First-principles data

Calculations on B5PAs2Sb2 (Imm2) with vdW-DF2 (remark: doubtful: it includes the strain energy of another functional's geometry) yield an energy of formation of 0.23 eV per atom. With B1WC, we obtain for WSTe (P-3m1) (+2.4% biaxial strain in the (0001) plane) a computed band gap of 0.83 eV. Calculations on AlNaAsH (P63mc) (+2% uniaxial strain along [11-20]) with DFT (LDA) yield a computed band gap of 1.65 eV. Calculations on palladium monotelluride (R3m) with MACE-MPA-0 (machine-learned potential) yield a lowest optical phonon at the zone centre (negative if imaginary) of 57.60 cm⁻¹. Calculations on AuBa2 (R-3m) with DFT-r2SCAN yield a resistivity at 300 K of 49.9 μΩ cm. Calculations on SrSbNO2 (Ima2) with revPBE0 yield a computed band gap of 1.61 eV. Calculations on Al2CuRu (Fm-3m) with DFT-r2SCAN yield an energy of formation of -0.49 eV per atom. With DFT-HSE06, we obtain for In4AsPBi2 (I-4) (+1.5% biaxial strain in the (001) plane, other dimensions held) a computed band gap of 0.00 eV. Calculations on Ba2In3Si (Amm2) with DFT-r2SCAN (remark: doubtful: two programs disagree under PBEsol) yield a density of 5.336 g/cm³. With DFT-HSE06, we obtain for Sr2Pt3Zn (R-3m) a volume of 20.0 Å³ per atom. Calculations on SnHf2SSe5 (P3m1) with HSE06+D3(BJ) yield an energy of formation of -1.22 eV per atom. With PET-OMAD-S (machine-learned potential), we obtain for IrNb (P4/mmm) (+1.6% biaxial strain in the (110) plane, other dimensions held) a lowest optical phonon at the zone centre (negative if imaginary) of 135.2 cm⁻¹. Calculations on Pt2Sc2Mg (Immm) with revTPSS yield a volume of 18.7 Å³ per atom. With PET-MAD-S 1.6 (machine-learned potential), we obtain for Al2SrPo4 (I422) an energy of formation of -0.73 eV per atom. Calculations on ZnLuPO (R-3m) (-0.8% uniaxial strain along [1-100]) with r2SCAN0 yield a computed band gap of 2.54 eV. Calculations on MgTi2Pd3 (P4/mmm) (on the lattice of MgSc2Pd3) with LDA+SOC yield a density of states within about 0.2 eV of the Fermi level of 1.322 states/eV per atom and a largest spin moment on one atom of 0.011 μB. Calculations on Hg3MgSeTe3 (Cm) with AM05 yield an energy of formation of -0.33 eV per atom. Calculations on PbBaC4N4S4 (C2) with DFT-r2SCAN (remark: doubtful) yield a hole mass (harmonic mean over directions) of 1.422 m_e. With r2SCAN+SOC, we obtain for K2Li4BiSb (Pmm2) a hole mass (harmonic mean over directions) of 0.301 m_e. Calculations on Ga2Zr3Ta (Fmm2) with DFT-PBEsol yield a computed band gap of 0.00 eV. Calculations on WMo (P21/m) with DFT-r2SCAN yield a volume of 15.8 Å³ per atom. With GFN1-xTB (tight binding), we obtain for Al2B6N5P3 (P3m1) (-4.5% biaxial strain in the (0001) plane) a volume of 9.2 Å³ per atom. Calculations on ZrTa2Mo (P4/mmm) with DFT-r2SCAN yield a density of 12.28 g/cm³, a mean distance to the nearest neighbour of 2.830 Å, a lattice constant a of 3.244 Å, a lattice constant c of 7.056 Å and a mean distance from the Ta site to its 13 nearest neighbours of 3.018 Å. Calculations on TaTiNb4Si4 (P4/m) with HSE03 yield a density of states within about 0.4 eV of the Fermi level of 0.411 states/eV per atom. In experiments on TeO2 (alpha-TeO2 (paratellurite), P41212), the smallest direct gap is 3.79 eV (powder, diffuse reflectance spectroscopy). With HSE06+D3, we obtain for tellurium dioxide (Pmc21) a computed smallest direct gap of 4.391 eV. With TPSS, we obtain for Pd2Nb3 (I4/mmm) (+3% biaxial strain in the (001) plane) a computed band gap of 0.00 eV. With DFT-PBEsol, we obtain for Rh2Mg (Fd-3m) a computed band gap of 0.00 eV. With DFT-HSE06, we obtain for Sc2GaAlN4 (P4/mmm) (-1.2% biaxial strain in the (001) plane) a volume of 10.1 Å³ per atom. With DFT-PBEsol, we obtain for Pb9GdLa2 (P-3m1) a net moment of 0.56 μB per atom. Calculations on HfTaCoNi (Amm2) with DFT-r2SCAN yield a density of states within about 0.2 eV of the Fermi level of 0.431 states/eV per atom and a mean Fermi velocity of 3.513 10⁵ m/s. With vdW-DF3-opt1, we obtain for KHI2 (I4/mcm) a volume of 32.3 Å³ per atom. With DFT (LDA), we obtain for InCuAgSc (F-43m) a density of states within about 0.2 eV of the Fermi level of 0.370 states/eV per atom and a mean Fermi velocity of 6.209 10⁵ m/s.